When triclinic Tm7Ta8AgC16 (P-1) (NM calculation) is calculated with r²SCAN, the mass density is 11.98 g/cm3 and the density of states at the Fermi energy is 0.216 per eV per atom.

We ran RPBE on the (0001) face of hexagonal Mn5Sn3 (P63/mcm) (remark: on (0001), next to Mn) and found that its dissociative adsorption barrier of gas-phase H2 (RPBE) is 0.279 eV, its RPBE transition-state energy for H2 dissociation is 0.28 eV and its RPBE dissociative adsorption energy of H2 (adjacent fragments) is -0.54 eV.

When Sc5N4 (R-3m) is calculated with r²SCAN, the mass density is 4.01 g/cm3, the formation energy with respect to competing phases is 16 meV/atom, the atomization energy per atom is 6.31 eV/atom and the density of states at the Fermi energy is 0.28 per eV per atom.

We ran r²SCAN on rhombohedral LiTaF6 (R-3) and found that its ion-clamped dielectric constant (r²SCAN) is 2.22.

When the (01-12) face of rhombohedral In3Te2 (R-3m) is calculated with r2SCAN+rVV10, the surface formation energy is 0.44 J m⁻².

When ScAgGa (P-6m2) is calculated with r²SCAN, the bulk modulus B_0 is 93 GPa.

When the (001) face of tetragonal Mg2PdCd2 (I4/mmm) is calculated with r²SCAN, the surface formation energy is 0.73 J m⁻².

We ran r2SCAN+U, at the ground state's structure on La2SiO5 (P21/c) and found that its estimated depth of the Ce³⁺ 5d level below the conduction band edge is 0.47 eV.

We ran HSE on Bi2S (P-3m1) and found that its calculated VBM–CBM gap is 0.00 eV.

We ran HSE on monoclinic GaAl2N3 (Cm) and found that its calculated E_g (direct) is 4.68 eV and its calculated band gap in the presence of spin-orbit coupling is 4.67 eV. When GaAl2N3 (alloy, P63mc) is measured, the band gap is 4.87 eV (film, optical transmittance and reflectance).

When K2AgVS4 (Fddd) is calculated with an optimally tuned hybrid (PBE-based, with a spin-orbit correction), the calculated smallest vertical gap minus fundamental gap at the optimally tuned hybrid level is 0.08 eV.

When orthorhombic Ba2SiO4 (Pnma) is calculated with r²SCAN, the atomic volume is 16.0 A^3/atom. As measured, Ba2SiO4 (Pnma) has a volume of 15.84 Å³/atom (diffraction).